L10 PtZn, -2.4% biaxial strain parallel to (001) by PBEsol → atomic volume 13.8 Å^3/atom; vs experiment: unstrained PtZn (P4/mmm): volume = 14.40 Å³/atom (diffraction)
Ta2W3 (space group C2/m) by MACE-MPA-0 (machine-learned potential) → atomic volume 16.9 Å^3/atom
HfZr2NbO8 (space group R-3m), P = 7.5 GPa by r2SCAN+rVV10 → atomic volume 10.4 Å^3/atom
K3ScCl6 (space group Fm-3m) by SCAN → atomic volume 31.0 Å^3/atom